First-principles data

crystal	symmetry	system	theory	remark	V/N [Å³ per atom]	observed
K$_{2}$AuCuSe$_{2}$	C2/m, no. 12	(010) biaxial strain, ε = -0.75%	HSE06 hybrid DFT	-	32.1	-
Co$_{5}$Al$_{4}$Ge	P4/mmm, no. 123	-	HSE06 hybrid DFT	doubtful	11.5	-
Ta$_{3}$Zr$_{2}$Fe$_{2}$	C2/m, no. 12	-	HSE06 hybrid DFT	-	17.4	-
HgZn3S3Te	R3m	-1.6% biaxial strain in the (0001) plane	DFT (PBEsol)	-	22.1	-
C$_{14}$H$_{20}$MnN$_{2}$O$_{10}$	P-1, no. 2	-	HSE06+D3(BJ)	-	9.1	volume = 9.37 Å³/atom (295 K, diffraction)
orthorhombic CaVO$_{3}$	-	-	HSEsol	-	10.2	-
Hf$_{4}$Nb$_{4}$Mo	I4/mmm, no. 139	uniaxially strained by +1.2% along [100]	r2SCAN meta-GGA	-	19.5	-
BaSr$_{2}$CaMg$_{4}$Co$_{4}$Cd$_{8}$	I4/mmm, no. 139	-	MACE-MPA-0 (machine-learned potential)	-	25.3	-
Ag$_{4}$Ge	P4/nbm, no. 125	-	r2SCAN meta-GGA	doubtful: two programs disagree under PBEsol	18.2	-
MoV2N	P4/nmm	-	OFR2	-	11.5	-
B19 TiPd	-	uniaxially strained by -0.5% along [001]	DFT (PBEsol)	-	15.1	unstrained TiPd (Pm-3m): volume = 16.08 Å³/atom (diffraction)
Co$_{5}$Ni$_{3}$	Cmmm, no. 65	uniaxially strained by +1.5% along [100]	PET-OMat-S (machine-learned potential)	-	10.9	-
C$_{14}$H$_{6}$Br$_{2}$O$_{2}$	P-1, no. 2	at a pressure of 6 GPa	HSE06+D3(BJ)	-	9.3	C14H6Br2O2 (P-1) at ambient pressure: volume = 11.91 Å³/atom (100 K, diffraction)
Ca$_{3}$TaO$_{6}$	C2/m, no. 12	-	r2SCAN meta-GGA	-	13.7	-
SrCd$_{2}$YTe$_{4}$	Imma, no. 74	Imma-type order, 46% pairs of dissimilar atoms	DFT (PBEsol)	-	30.7	-
Mn2IrRh2PtAl2	P-4m2	P-4m2 order with 67% unlike pairs	r2SCAN meta-GGA	-	13.8	-
ScAuGa	P-6m2, no. 187	-	MACE-MPA-0 (machine-learned potential)	-	18.7	-
MnCoGa	I4mm	-	DFT (PBEsol)	-	12.1	-
Ti$_{6}$Fe$_{2}$Co$_{3}$Ir	I4mm, no. 107	(110) biaxial strain, ε = -3%	MACE-MPA-0 (machine-learned potential)	-	13.3	-
carbonyl sulfide (COS)	R3m, no. 160	-	PET-OMat-S+D3(BJ) (machine-learned potential)	-	21.2	-
Al$_{3}$Te$_{2}$Se$_{2}$	C2/m, no. 12	(100) biaxial strain, ε = +1.5%	PET-MAD-S 1.6 (machine-learned potential)	-	24.1	-
Ti3MoIr4	R-3m	-	r2SCAN meta-GGA	-	15.1	-
Au$_{8}$Bi$_{2}$Sb	C2/m, no. 12	-	r2SCAN meta-GGA	-	21.3	-
Pb$_{6}$CdTe$_{7}$	I4/mmm, no. 139	-	r2SCAN meta-GGA	-	34.0	-